Formula, Space group, Theory, Result, observed
rutile hafnium dioxide, -, HSE06, arithmetic mean of the Voigt and Reuss shear moduli 109.8 GPa; aggregate Young's modulus Y (VRH) 283.5 GPa; c11 284.0 GPa; c12 196.7 GPa; c13 153.0 GPa; c44 110.3 GPa, "HfO2 (P21/c): shear modulus 109.2 GPa (powder, sonic resonance at room temperature), Young's modulus 283.6 GPa (powder, sonic resonance at room temperature)"
In2Ga3AlSb6, P-4m2, PBEsol, arithmetic mean of the Voigt and Reuss shear moduli 25.12 GPa; aggregate Young's modulus Y (VRH) 64.08 GPa; c11 84.08 GPa; c12 23.17 GPa; c13 35.69 GPa, -
Ba3Sr3Ge2O2, R-3m, PBEsol, arithmetic mean of the Voigt and Reuss shear moduli 33.60 GPa; aggregate Young's modulus Y (VRH) 81.15 GPa; c11 90.43 GPa; c12 22.97 GPa; c13 25.27 GPa; c33 88.25 GPa, -
CoCu2Al2, #107, MACE-MPA-0 (machine-learned potential), arithmetic mean of the Voigt and Reuss shear moduli 50.85 GPa; aggregate Young's modulus Y (VRH) 136.7 GPa; c11 158.9 GPa; c12 139.9 GPa; c13 126.4 GPa; c33 221.1 GPa, -
Ca2MnO3, #71, MACE-MPA-0 (machine-learned potential), "arithmetic mean of the Voigt and Reuss shear moduli 68.01 GPa; aggregate Young's modulus Y (VRH) 170.8 GPa; Poisson's ratio (Voigt–Reuss–Hill average) 0.256; speed of sound (longitudinal, polycrystalline) 7.344 km/s; speed of sound (shear waves, polycrystal) 4.208 km/s; Debye temperature ΘD from the average sound velocity 589.0 K", -
MoGaO4, #88, MACE-MPA-0 (machine-learned potential), "arithmetic mean of the Voigt and Reuss shear moduli 65.42 GPa; aggregate Young's modulus Y (VRH) 177.5 GPa; maximum phonon frequency at Γ (simulation cell) 667.0 1/cm; Poisson's ratio (Voigt–Reuss–Hill average) 0.356; speed of sound (longitudinal, polycrystalline) 6.885 km/s; speed of sound (shear waves, polycrystal) 3.252 km/s", -
In2SiS, #115, HSE06, arithmetic mean of the Voigt and Reuss shear moduli 27.36 GPa; aggregate Young's modulus Y (VRH) 70.30 GPa; c11 102.9 GPa; c12 27.50 GPa; c13 42.44 GPa; c33 65.44 GPa, -
CsRbMgI4, #107, vdW-DF2, "arithmetic mean of the Voigt and Reuss shear moduli 4.68 GPa; aggregate Young's modulus Y (VRH) 12.59 GPa; Poisson's ratio (Voigt–Reuss–Hill average) 0.346; speed of sound (longitudinal, polycrystalline) 2.306 km/s; speed of sound (shear waves, polycrystal) 1.120 km/s; Debye temperature ΘD from the average sound velocity 103.3 K", -
bismuth triselenide, #8, r2SCAN+D3(BJ), arithmetic mean of the Voigt and Reuss shear moduli 18.05 GPa; aggregate Young's modulus Y (VRH) 45.87 GPa; Poisson's ratio (Voigt–Reuss–Hill average) 0.271, "Bi2Se3 (R-3m): Young's modulus 110.2 GPa (Se-deficient, Bi-rich, c-axis-oriented film on InP(111), nanoindentation)"
Cd2Hg4Se3S3, #1, Stillinger-Weber (force field), "arithmetic mean of the Voigt and Reuss shear moduli 25.56 GPa; aggregate Young's modulus Y (VRH) 67.00 GPa; maximum phonon frequency at Γ (simulation cell) 347.8 1/cm; energy relative to the composition-weighted average of CdHg2Se3 and CdHg2S3 in their Cc forms 1.841 meV/atom; Poisson's ratio (Voigt–Reuss–Hill average) 0.311; speed of sound (longitudinal, polycrystalline) 3.616 km/s", -
ordered ScZrSe2.5S0.5, #6, SevenNet-0 (machine-learned potential), "arithmetic mean of the Voigt and Reuss shear moduli 23.26 GPa; aggregate Young's modulus Y (VRH) 55.49 GPa; maximum phonon frequency at Γ (simulation cell) 258.1 1/cm; energy relative to the composition-weighted average of ScZrSe3 and ScZrS3 in their P-6c2 forms 0.597 meV/atom; Poisson's ratio (Voigt–Reuss–Hill average) 0.193; speed of sound (longitudinal, polycrystalline) 3.583 km/s", -
Hg3S2Se, #9, Stillinger-Weber (force field), "arithmetic mean of the Voigt and Reuss shear moduli 22.23 GPa; aggregate Young's modulus Y (VRH) 59.61 GPa; Poisson's ratio (Voigt–Reuss–Hill average) 0.341; speed of sound (longitudinal, polycrystalline) 3.411 km/s; speed of sound (shear waves, polycrystal) 1.677 km/s; Debye temperature ΘD from the average sound velocity 189.1 K", -
Ga2Sc3InN6, P1, PET-OMat-S (machine-learned potential), "arithmetic mean of the Voigt and Reuss shear moduli 53.87 GPa; aggregate Young's modulus Y (VRH) 142.9 GPa; maximum phonon frequency at Γ (simulation cell) 604.8 1/cm; energy relative to the composition-weighted average of GaIn2N3 and GaSc2N3 in their Imm2 forms 2.013 meV/atom; Poisson's ratio (Voigt–Reuss–Hill average) 0.327; speed of sound (longitudinal, polycrystalline) 6.662 km/s", -
Ti6CoCu, #139, EAM (force field), arithmetic mean of the Voigt and Reuss shear moduli 34.70 GPa; aggregate Young's modulus Y (VRH) 94.57 GPa; c11 182.6 GPa; c12 45.63 GPa; c13 112.4 GPa; c33 131.7 GPa, -
Fe3PdPt3Ni2, #8, SevenNet-0 (machine-learned potential), "arithmetic mean of the Voigt and Reuss shear moduli 42.29 GPa; aggregate Young's modulus Y (VRH) 118.3 GPa; maximum phonon frequency at Γ (simulation cell) 211.0 1/cm; energy relative to the composition-weighted average of Fe3Pt4Ni2 and Fe3Pd4Ni2 in their C2/m forms -8.781 meV/atom; Poisson's ratio (Voigt–Reuss–Hill average) 0.399; speed of sound (longitudinal, polycrystalline) 4.302 km/s", -
Ba4Pb2HfO8, I4/mmm, SevenNet-0 (machine-learned potential), "arithmetic mean of the Voigt and Reuss shear moduli 33.25 GPa; aggregate Young's modulus Y (VRH) 86.79 GPa; maximum phonon frequency at Γ (simulation cell) 540.0 1/cm; Poisson's ratio (Voigt–Reuss–Hill average) 0.305; speed of sound (longitudinal, polycrystalline) 4.146 km/s; speed of sound (shear waves, polycrystal) 2.196 km/s", -
Ta3WB4, #8, MACE-MPA-0 (machine-learned potential), "arithmetic mean of the Voigt and Reuss shear moduli 206.0 GPa; aggregate Young's modulus Y (VRH) 520.1 GPa; maximum phonon frequency at Γ (simulation cell) 619.3 1/cm; energy relative to the composition-weighted average of WB and TaB in their Cmcm forms -15.93 meV/atom; Poisson's ratio (Voigt–Reuss–Hill average) 0.262; speed of sound (longitudinal, polycrystalline) 6.668 km/s", -
LaAg2Al2, P4/nmm, PET-MAD-S 1.6 (machine-learned potential), arithmetic mean of the Voigt and Reuss shear moduli 30.66 GPa; aggregate Young's modulus Y (VRH) 81.13 GPa; c11 119.6 GPa; c12 41.35 GPa; c13 66.85 GPa; c33 98.33 GPa, -
Sc2FeCo3, P63/mmc, PET-OMat-S (machine-learned potential), arithmetic mean of the Voigt and Reuss shear moduli 43.14 GPa; aggregate Young's modulus Y (VRH) 113.9 GPa; c11 168.8 GPa; c12 83.36 GPa; c13 67.76 GPa; c33 176.9 GPa, -
CoNiInSb, #4, MACE-MPA-0 (machine-learned potential), "arithmetic mean of the Voigt and Reuss shear moduli 20.23 GPa; aggregate Young's modulus Y (VRH) 57.16 GPa; Poisson's ratio (Voigt–Reuss–Hill average) 0.412; speed of sound (longitudinal, polycrystalline) 3.867 km/s; speed of sound (shear waves, polycrystal) 1.492 km/s; Debye temperature ΘD from the average sound velocity 199.2 K", -
SrIn2Ge2O8, #147, r2SCAN, arithmetic mean of the Voigt and Reuss shear moduli 20.84 GPa; aggregate Young's modulus Y (VRH) 57.55 GPa; c11 119.3 GPa; c12 69.36 GPa; c13 61.40 GPa; c33 103.0 GPa, -
Cd4Zn2Se3STe2, #8, MACE-MPA-0 (machine-learned potential), "arithmetic mean of the Voigt and Reuss shear moduli 14.04 GPa; aggregate Young's modulus Y (VRH) 37.69 GPa; maximum phonon frequency at Γ (simulation cell) 240.7 1/cm; energy relative to the composition-weighted average of Cd2ZnS2Te and Cd2ZnSe2Te in their P3m1 forms 10.60 meV/atom; Poisson's ratio (Voigt–Reuss–Hill average) 0.342; speed of sound (longitudinal, polycrystalline) 3.362 km/s", -
TiNb3Ni4, I4mm, PET-OMat-S (machine-learned potential), "arithmetic mean of the Voigt and Reuss shear moduli 57.13 GPa; aggregate Young's modulus Y (VRH) 154.4 GPa; maximum phonon frequency at Γ (simulation cell) 256.2 1/cm; energy relative to the composition-weighted average of TiNi and NbNi in their P4/nmm forms -20.79 meV/atom; Poisson's ratio (Voigt–Reuss–Hill average) 0.351; speed of sound (longitudinal, polycrystalline) 5.551 km/s", -
Ti3VMoC5, Cm, GFN1-xTB (tight binding), "arithmetic mean of the Voigt and Reuss shear moduli 132.7 GPa; aggregate Young's modulus Y (VRH) 339.9 GPa; maximum phonon frequency at Γ (simulation cell) 609.2 1/cm; Poisson's ratio (Voigt–Reuss–Hill average) 0.280; speed of sound (longitudinal, polycrystalline) 8.377 km/s; speed of sound (shear waves, polycrystal) 4.628 km/s", -